DFT results

We ran DFT (r2SCAN) on NdNiSn [Pnma, No. 62] (remark: 4f moments left out) and found that its magnetic moment per atom is 0.00 μB per atom. Experimentally, it has a saturation moment per atom of 0.64 μB (single crystal, in a saturating field, along b, 2 K, SQUID magnetometry). We ran DFT (r2SCAN) on NaNb2O4 [Pmm2, No. 25] and found that its magnetic moment per atom is 0.05 μB per atom. We ran DFT (r2SCAN) on Ni2RuZnGa2 [P-3m1, No. 164] and found that its magnetic moment per atom is 0.00 μB per atom. When lutetium oxysulfate (Lu2O2(SO4)) [I-42m, No. 121] is calculated with DFT (PBE), the magnetic moment per atom is 0.00 μB per atom. When La6ThO10(O2) [P2/m, No. 10] is calculated with DFT (r2SCAN), the magnetic moment per atom is 0.00 μB per atom. We ran DFT (r2SCAN) on beryllium sulfate (BeSO4) [I-4, No. 82] and found that its magnetic moment per atom is 0.00 μB per atom. When ScVSb [Cmcm] is calculated with r2SCAN+rVV10 (remark: the magnetic order is undecided), the magnetic moment per atom is 0.23 μB per atom. We ran DFT (r2SCAN) on ScMg2Al20 [Amm2, No. 38] and found that its magnetic moment per atom is 0.00 μB per atom. We ran r2SCAN+rVV10 on SnRu6Mo12Se24 [P1, No. 1] and found that its magnetic moment per atom is 0.00 μB per atom. When Co2NiGa3 [Cmmm, No. 65] is calculated with DFT (r2SCAN), the magnetic moment per atom is 0.27 μB per atom. We ran DFT (r2SCAN) on Th2N2SeBr [Cmce, No. 64] and found that its magnetic moment per atom is 0.00 μB per atom. We ran DFT (r2SCAN) on Gd3Rh4As4 [Pmmm, No. 47] (remark: the magnetic order is undecided) and found that its magnetic moment per atom is 1.93 μB per atom. When Li7Mg2Ga7O16 [P2/m, No. 10] is calculated with DFT (PBEsol), the magnetic moment per atom is 0.00 μB per atom. When LaPa3As [I4/mmm, No. 139] is calculated with DFT (r2SCAN), the magnetic moment per atom is 0.00 μB per atom. When Zr2ReNi [Fm-3m, No. 225] is calculated with r2SCAN+rVV10, the magnetic moment per atom is 0.00 μB per atom. We ran DFT (r2SCAN) on NaNi2Ga [Fm-3m, No. 225] and found that its magnetic moment per atom is 0.09 μB per atom. When La2ThN3 [I4/mmm, No. 139] is calculated with DFT (PBE), the magnetic moment per atom is 0.00 μB per atom. When Mg(ClO4)2·4H2O [C2/m, No. 12] is calculated with r2SCAN+rVV10, the magnetic moment per atom is 0.00 μB per atom. We ran r2SCAN+rVV10 on Cs2Ba6Pd [P-3m1, No. 164] and found that its magnetic moment per atom is 0.10 μB per atom. We ran DFT (r2SCAN) on copper(II) selenide (CuSe) [F-43m, No. 216] and found that its magnetic moment per atom is 0.00 μB per atom. When sodium hexachlorostannate(IV) (Na2SnCl6) [R3, No. 146] is calculated with r2SCAN+rVV10, the magnetic moment per atom is 0.00 μB per atom. When Ba2ZnO2Se [P4/mmm] is calculated with DFT (PBE), the magnetic moment per atom is 0.00 μB per atom. We ran DFT (PBE) on Ba3LaBi2 [Cmcm, No. 63] and found that its magnetic moment per atom is 0.00 μB per atom. We ran DFT (r2SCAN) on Li3Ba4RhP2 [R3m, No. 160] and found that its magnetic moment per atom is 0.00 μB per atom.